First-principles data

tetragonal Li₃AsSe₄ (I4̄2m) by r2SCAN+rVV10 -> theoretical Eg 1.7 eV
monoclinic GaZnMgS₃Cl (P2₁/m) by HSE -> theoretical Eg 3.6 eV
CaAl3SiN5 (P21) by HSE -> theoretical Eg 5.1 eV
triclinic TcCdY₆Si₈O₂₈ (P1) by HSE -> theoretical Eg 3.7 eV
cubic Ti₄Sr₃BaO₁₂ (Im3̄m) by HSE -> theoretical Eg 3.3 eV [observed: Ba0.25Sr0.75TiO3 (alloy, Pm-3m): band gap 3.4 eV (film, UV-vis spectrophotometry)]
cubic BiNaCs₂O₃ (P2₁3) by HSE -> theoretical Eg 3.8 eV
trigonal ThLi₂N₂ (P3̄m1) by HSE -> theoretical Eg 3.3 eV
rhombohedral SiAs₂Te₄ (R3̄m) by r2SCAN+rVV10 -> theoretical Eg 0.0 eV
rhombohedral Bi₄BaLi₂O₁₂ (R3̄) by HSE -> theoretical Eg 2.8 eV
tetragonal Pt₂KGe₅ (I4/mcm) by r²SCAN -> theoretical Eg 0.0 eV
trigonal BeRu₂ (P3̄m1) by r²SCAN -> theoretical Eg 0.0 eV
RbNa2Bi3Te3S3 (C2/m) by HSE -> theoretical Eg 1.8 eV
cubic RhMg₂Sb (F4̄3m) by r²SCAN -> theoretical Eg 0.0 eV
trigonal YCa₂B₂N₄Cl (P3̄m1) by DD-r2SCANH with spin-orbit coupling -> theoretical Eg 5.2 eV
K2TaNbO6 (R3) by HSE -> theoretical Eg 5.8 eV [observed: KTa0.5Nb0.5O3 (alloy): band gap 3.6 eV]
monoclinic SbO₂F (C2/c) by HSE -> theoretical Eg 3.3 eV